Computed values

Calculations on NiMnS2 [Pnnm] with r²SCAN yield a volume of 15.5 Å³/atom.
With r²SCAN, we obtain for Bi2TcO5 [C2/m] a volume of 14.7 Å³/atom.
With r2SCAN+D4, we obtain for Hg3ZnCl4 [P-1] a volume of 26.3 Å³/atom.
Calculations on Hg2GeS4 [I-4] with r2SCAN+rVV10 yield a volume of 23.3 Å³/atom.
Calculations on ThCuPO [P4/nmm] with r2SCAN+rVV10 yield a volume of 15.6 Å³/atom.
With GGA-PBE, we obtain for KAlTe2 [I4/mcm] a volume of 33.6 Å³/atom.
With r2SCAN+U, we obtain for LiNi4FeF12 [I4_1md] a volume of 11.0 Å³/atom.
Calculations on AuCu3-type LaPb3 with r²SCAN yield a volume of 30.3 Å³/atom. Experiment gives it a volume of 30.16 Å³/atom (diffraction).
With r2SCAN+rVV10, we obtain for Na3YZnS4 [R3m] a volume of 21.0 Å³/atom.
With r2SCAN+rVV10, we obtain for Ba2SrBr6 [P-3] a volume of 33.2 Å³/atom.
Calculations on orthorhombic VIr with GGA-PBE yield a volume of 13.8 Å³/atom. Measurements on it find a volume of 13.67 Å³/atom (diffraction).
Calculations on LiMnS2 [C2/m] with r²SCAN yield a volume of 16.2 Å³/atom.
Calculations on LiB6S3 [C2/m] with GGA-PBE yield a volume of 11.6 Å³/atom.
With r2SCAN+D4, we obtain for SCl3 [P-1] a volume of 27.2 Å³/atom.
Calculations on Mg2ZrI6 [P2_1/m] with r2SCAN+rVV10 yield a volume of 33.6 Å³/atom.
With r²SCAN, we obtain for Ni(CN)Cl [Cmce] a volume of 15.8 Å³/atom.